tetragonal Ga2SiSe in I-42d, +1% (100) biaxial strain, out-of-plane dimension fixed by r2SCAN meta-GGA => εs 15
KNbTe2 in P63/mmc by GGA-PBEsol (remark: doubtful) => εs 15
trigonal RaSrPd2O6 in P3m1 by r2SCAN meta-GGA => εs 15
hexagonal CuCNSe in P6_3mc, lattice fixed to that of CuCNS by GGA-PBEsol => εs 7
RbNbO3 in R3m, on the lattice of KNbO3 by GGA-PBEsol => εs 44; vs experiment: unstrained RbNbO3 (Amm2): static permittivity 76 (powder, 200 K, dielectric measurement)
rhombohedral Ti2PtNiGe2 in R3m, +2% strain along the [0001] axis, no transverse cell relaxation by GGA-PBEsol (remark: doubtful) => εs 27
orthorhombic CsCuS in Cmcm, uniaxial [010] strain of +1.2% by r2SCAN meta-GGA => εs 7
orthorhombic ordered Mg0.2Zn0.8S0.6Te0.4 in Imm2, uniaxial [100] strain of -1% by GGA-PBEsol (remark: doubtful) => εs 10
tetragonal LiLa2AuO2Se2 in P-4m2, (001)-plane biaxial strain: +1.6% by GGA-PBEsol (remark: doubtful) => εs 24
orthorhombic Bi2SiO5 in Cmc2_1, uniaxial [100] strain of -3% by GGA-PBEsol => εs 32; vs experiment: unstrained Bi2SiO5 (orthorhombic, Cmc21): static permittivity 30
wurtz-stannite Ag2CdSiS4, (010)-plane biaxial strain: +1.2% by r2SCAN meta-GGA => εs 9
tetragonal RbLiZnO2 in I-4m2 by GGA-PBEsol => εs 15